Computed values

1. Rb2KAu3Sb2 (R-3m, #166): r2SCAN+rVV10 formation energy from the elements -0.5 eV atom⁻¹
2. TlGeBrCl2 (Cm): r2SCAN+rVV10 net magnetization 0.0 μ_B/atom
3. Na2LiGa3I12 (I-4): DD-RSH-CAM with spin-orbit coupling theoretical band-gap energy 4.8 eV
4. Y2In5Ge (Pmmm, #47): anisotropic Eliashberg theory in PBEsol anisotropic Eliashberg Tc 0.1 K
5. Cu3Ge4As7 (C2, #5): PBEsol, at 300 K with vibrations atomic volume at 300 K with phonon contributions (PBEsol) 21.48 Å3/atom
6. KC8 (potassium graphite) (P6/mmm, #191): r²SCAN theoretical band-gap energy 0.0 eV [lab value: KC8 (Fddd): band gap = 0 eV (a metal, no gap)]
7. vacancy-ordered double perovskite Cs2PtCl6 (Fm-3m): HSE06 theoretical band-gap energy 3.3 eV [lab value: optical gap = 2.16 eV (powder)]
8. UNpCo2 (P213): r²SCAN net magnetization 0.0 μ_B/atom
9. Ga3AsS2 (P3m1): r²SCAN net magnetization 0.0 μ_B/atom
10. wurtzite cadmium telluride (P6_3mc, #186): DD-RSH-CAM with spin-orbit coupling theoretical Eg^dir − Eg (DD-RSH-CAM) 0.00 eV
11. NaLiY2F8 (Cmcm): r2SCAN+rVV10 (remark: without LO-TO splitting) highest optical phonon frequency at Γ 567 1/cm
12. SrBr2 (Pmn21): r²SCAN total (electronic + ionic) dielectric constant 7
13. Y(NH2)3 (yttrium amide) (P6_3/m, #176): HSE06 theoretical Eg (direct) 4.17 eV
14. KCd4As3 (P4/mmm, #123): r²SCAN volumetric mass density 5.57 g/cc, energy above the convex hull of competing phases 30 meV/atom, E_coh per atom 2.04 eV atom⁻¹
15. orthorhombic lithium gallium selenide: r²SCAN high-frequency dielectric constant ε∞ (r2SCAN) 5.28
16. YbNiZn (P-62m): PBE theoretical band-gap energy 0.0 eV
17. TlTaS2 (P-6m2, #187): vdW-DF-cx formation energy from the elements -0.9 eV atom⁻¹
18. CaMgOsH6 (F-43m, #216), element: H: PET-MAD, harmonic (on a structure that the potential relaxed and DFT didn't) lowest zone-center optical phonon frequency (MLIP, imaginary shown as negative) 133 1/cm, MLIP highest zone-center phonon frequency without the non-analytical correction 2018 1/cm, MLIP-predicted frequency of the softest cell-doubling mode (negative for an unstable mode) 72 1/cm, MLIP minimum phonon frequency ω_min (negative if imaginary, otherwise 0) 0 1/cm, maximum phonon frequency (machine-learning potential) 2037 1/cm, first moment of the normalised phonon DOS from a machine-learned potential 790 1/cm
19. RaTl2Bi2Se2 (R-3m, #166): r2SCAN+rVV10 net magnetization 0.0 μ_B/atom
20. HfMo3N4 (P-3m1, #164): PBE volume per atom 11 Å3/atom
21. Zn7Se5Br4 (I-4m2, #119): r2SCAN+rVV10 net magnetization 0.0 μ_B/atom
22. BiPtBr (P4/nmm, #129): r2SCAN+D4 formation energy from the elements -0.4 eV atom⁻¹
23. Li2Mg2AgGa5 (P4_2/m, #84): r²SCAN net magnetization 0.0 μ_B/atom
24. Li2BaSrSb2 (P6_3/mmc, #194): r2SCAN+rVV10 electron DOS mass 2.20 m₀, minimum directional electron effective mass 0.50 m₀, electron effective mass in the heaviest direction 2.97 m₀, interband spacing to the next-higher band at the electron band edge 0.10 eV, DOS effective mass md* for holes 0.61 m₀, hole effective mass in the lightest direction 0.10 m₀